compound & space group & case & lab value & method & volume [Å³/atom] \\
\hline
paraelectric LiNbO3 & R-3c & - & volume 10.29 Å³/atom (diffraction) & PET-OMat-S (machine-learned potential) & 11.1 \\
GaSc₂N₃ & P3̄m1, #164 & +1% isotropic strain within the (0001) plane & - & PET-OMAD-S (machine-learned potential) & 10.7 \\
AlInGe & P6₃/mmc, #194 & at 2 GPa & - & DFT-PBEsol & 21.0 \\
NbBiLi₂O₆ & R3̄, #148 & +0.5% isotropic strain within the (0001) plane & - & DFT-PBE & 11.6 \\
TiSc₂BaO₆ & R32, #155 & at 2.5 GPa & - & DFT-PBE & 13.2 \\
CoMnN & Pnma, #62 & - & - & PET-OMat-S (machine-learned potential) & 9.1 \\
GeCSi₆ & R3, #146 & -3% isotropic strain within the (0001) plane & - & GFN1-xTB (tight binding) & 17.1 \\
FeTiLa₂O₆ & P4/mmm, #123 & - & - & DFT-PBEsol & 11.4 \\
ordered In₀.₂₅Ga₀.₇₅Se & P3m1, #156 & - & - & PBE+D3(BJ) & 25.7 \\
β-Mn2V2O7 & C2/m & -2.4% uniaxial strain along [010] & unstrained Mn2V2O7 (C2/m): volume 12.85 Å³/atom (diffraction) & DFT-PBE & 12.6 \\
alpha-cobaltous sulfate & - & at 3 GPa & CoSO4 (Pnma) at ambient pressure: volume 11.45 Å³/atom (diffraction) & DFT-PBE & 11.1 \\
MoTiTe₄ & P6̄m2, #187 & at 6 GPa & - & rev-vdW-DF2 & 23.5 \\
CrV₂B₂ & P4/mbm, #127 & - & - & DFT-PBE & 9.6 \\
NbZrSr₂O₆ & P4/mmm, #123 & - & - & DFT-PBE & 14.0 \\
TaPF & P3m1, #156 & +2% strain applied along the [11̄00] axis & - & PBE+D3(BJ) & 16.6 \\
NiTiSi₄ & R3̄m, #166 & -3% strain applied along the [11̄00] axis & - & DFT-PBEsol & 14.3 \\
SnZrS₃Se & P3m1, #156 & +0.75% strain applied along the [11̄00] axis & - & PBE+D3(BJ) & 22.8 \\
CsMnAs2Te7 & C2 & - & - & DFT-PBE & 40.8 \\
CsAu & Pm3̄m, #221 & - & volume 38.60 Å³/atom (293 K, diffraction) & PET-OMAD-S (machine-learned potential) & 36.0 \\
Al₂NiPt & Pmn2₁, #31 & -2% isotropic strain within the (100) plane & - & SevenNet-0 (machine-learned potential) & 13.8 \\
SiPb & F4̄3m, #216 & - & - & DFT-PBEsol & 29.6 \\
wurtzite cadmium(II) telluride & - & - & CdTe (F-43m): volume 34.01 Å³/atom (diffraction) & DFT-PBE & 36.3 \\
HgIn2S4 & Fd-3m & - & volume 22.57 Å³/atom (diffraction) & MACE-MPA-0 (machine-learned potential) & 24.0 \\
TaVO₄ & Cmc2₁, #36 & - & - & CHGNet 0.3.0 (machine-learned potential) & 12.2 \\
MnMgO₃ ilmenite & - & - & - & PET-OMat-S (machine-learned potential) & 10.1 \\
ordered Sn₀.₁₂₅Ge₀.₈₇₅ & R3m, #160 & -1.5% isotropic strain within the (0001) plane & - & GFN1-xTB (tight binding) & 24.8 \\
NbWTe4 & P-6m2 & - & - & rev-vdW-DF2 & 26.0 \\
Eu3Pd6Sn5 & Pmmn & - & - & PBE+U & 22.4 \\
InCr₂LiF₈ & I422, #97 & +2.4% isotropic strain within the (001) plane & - & CHGNet 0.3.0 (machine-learned potential) & 12.9 \\
ordered Ni₂Ge₀.₂₅Si₀.₇₅ & Imm2, #44 & - & - & DFT-PBEsol & 10.8 \\
AuPb4 & Ccce & started as Aea2 & - & SevenNet-l3i5 (machine-learned potential) & 29.6 \\
ordered AgI₀.₅Br₀.₅ & Amm2, #38 & - & - & DFT-PBEsol & 26.2 \\